Computed values

Task: estimate the r²SCAN+rVV10 result for ZnVB4C16N16 (P-3m1).
Answer: calculated band gap 1.89 eV

Task: estimate the DD-r²SCANH with spin-orbit coupling result for Ag2SiS3 (P21/c).
Answer: calculated band gap 2.95 eV

Q: What does r²SCAN0 give for tetragonal Ba23Sr8VO32 (P4/mmm)?
A: The calculated band gap is 3.22 eV.

Q: What does HSE06 give for monoclinic CaTe2O5 (P21/c)?
A: The calculated band gap is 4.85 eV.

Q: What does r²SCANh give for triclinic Be16Ge8Si8BiP31 (P1)?
A: The calculated band gap is 1.39 eV.

Q: What does HSE06 give for cubic Ca6SiO8 (Fm-3m)?
A: The calculated band gap is 4.35 eV.

Task: estimate the HSE06 result for orthorhombic Bi2Te2S (Pnma).
Answer: calculated band gap 0.95 eV
In experiments on Bi2Te2S (R-3m), the band gap is 0.22 eV (polycrystal, from the Seebeck coefficient against temperature).

Task: estimate the HSE06 result for trigonal PmTiNbO6 (P312) (remark: 4f levels left out).
Answer: calculated band gap 5.09 eV

Q: What does G0W0 with spin-orbit coupling give for ZrSnO3 (R-3)?
A: The calculated band gap is 3.66 eV.

Q: What does an optimally tuned hybrid with spin-orbit coupling give for triclinic WO3 (P-1)?
A: The calculated band gap is 3.32 eV.
As measured, it has a band gap of 2.6 eV (δ (triclinic), before transition to ε phase near -40 C).

Q: What does B3LYP give for monoclinic Cu8MnAl7O16 (C2/m)?
A: The calculated band gap is 2.50 eV.

Q: What does HSE06 give for tetragonal HfCu6Si2 (P4/mmm)?
A: The calculated band gap is 0.00 eV.

Q: What does HSE06 give for LiSbTe2 (R-3m)?
A: The calculated band gap is 1.12 eV.

Q: What does r2SCAN give for Al2GeS (P-4m2)?
A: The calculated band gap is 0.56 eV.

Q: What does r2SCAN give for Cs2O2 (Immm)?
A: The calculated band gap is 2.14 eV.

Q: What does HSE06 give for tetragonal MgCdGe2As4 (I-4)?
A: The calculated band gap is 1.11 eV.

Q: What does HSE06 give for Ca2ZnO3 (Cmc21)?
A: The calculated band gap is 4.08 eV.

Task: estimate the HSE06 result for MgHf2N3 (Pnma).
Answer: calculated band gap 0.00 eV

Q: What does r2SCAN give for orthorhombic CdGeAsP (I212121)?
A: The calculated band gap is 0.63 eV.

Task: estimate the r²SCAN+rVV10 result for monoclinic SnSe3 (P21/m).
Answer: calculated band gap 0.00 eV

Q: What does r2SCAN give for monoclinic Ca2Al2Ge3 (C2/m)?
A: The calculated band gap is 0.00 eV.

Task: estimate the HSE06 result for BiNbO4 (P-1).
Answer: calculated band gap 3.85 eV
In the lab, it shows an optical gap of 3.36 eV (at an unstated temperature, by diffuse reflectance, on a polycrystal).

Task: estimate the rev-vdW-DF2 result for cubic (SF6)7(SeF6) (Im-3m).
Answer: calculated band gap 4.20 eV

Q: What does r2SCAN give for orthorhombic CaAl2Se2S2 (Fddd)?
A: The calculated band gap is 3.49 eV.